DFT results

| formula | symmetry | method | V/N [Å3/atom] | experimental value |
|---|---|---|---|---|
| C13H10N4O5 | C2 | HSE06+D3 | 9.8 | volume 9.89 Å³/atom (120 K, diffraction) |